Fe3PdNi12 (space group P4/mmm) (+1.5% shear strain between [001] and [110]) was studied in r2SCAN, where its calculated E_g equals 0.00 eV.
gallium cobalt fluoride (GaCoF6) (space group R-3, no. 148) was studied in r2SCAN+rVV10, where its highest spin moment of any atom equals 3.215 μ_B.
RhAgP2O8 (space group C2/m) (+3% biaxial strain in the (001) plane) was studied in MS-PBEl, where its density of states within about 0.4 eV of the Fermi energy equals 0.446 states/eV per atom, its spin polarisation near the Fermi level equals -16.26 % and its highest spin moment of any atom equals 0.356 μ_B.
Within HSE06, the Cu-Tl compound CuTl5 (space group P4/mmm, no. 123) (constrained to the CuIn5 lattice) (remark: doubtful) is found to have a density of states within about 0.2 eV of the Fermi energy of 0.347 states/eV per atom.
Within HSE06, magnesium mercury telluride (Mg4HgTe5) (space group R-3m, no. 166) (external pressure of 4 GPa) is found to have a density of states within about 0.2 eV of the Fermi energy of 0.102 states/eV per atom.
Within DSH, C3ClN (space group P21/m) (at 3 GPa) is found to have a calculated E_g of 5.82 eV.
Within SOGGA, Na2ZnSnSe4 (space group Fmm2) is found to have an average electron effective mass of 0.24 mₑ.
the Cr-Rh compound CrRh2 (space group Cm, no. 8) was studied in PBEsol, where its density of states within about 0.2 eV of the Fermi energy equals 1.068 states/eV per atom.
TiSnSe4O12 (space group P-1, no. 2) was studied in MACE-MPA-0 (machine-learned potential), where its G_VRH equals 18.57 GPa, its VRH-averaged elastic modulus E equals 47.61 GPa, its Voigt-Reuss-Hill Poisson ratio ν_VRH equals 0.282, its longitudinal wave velocity of the polycrystalline aggregate equals 3.916 km s⁻¹, its transverse wave speed c_T in a polycrystalline solid equals 2.159 km s⁻¹ and its elastic Debye temperature θ_D equals 286.6 K.
Within PBEsol, potassium scandium telluride (KScTe4) (space group P4/nbm, no. 125) is found to have a bulk modulus B_0 of 32 GPa.
Within r2SCAN, SnFe3 (space group Pm-3m) is found to have a density of states within about 0.2 eV of the Fermi energy of 0.411 states/eV per atom, an average Fermi velocity of 5.576 10⁵ m/s, a spin polarisation near the Fermi level of -15.53 % and a highest spin moment of any atom of 2.764 μ_B. Experiment gives SnFe3 (P63/mmc) an ordered moment of 2.2 μB (for Fe, saturation magnetisation).
scandium gallium nitride (ScGaN2) (space group R-3m, no. 166) was studied in PET-MAD-S 1.6 (machine-learned potential), where its cell volume per atom equals 10.3 Å³/atom.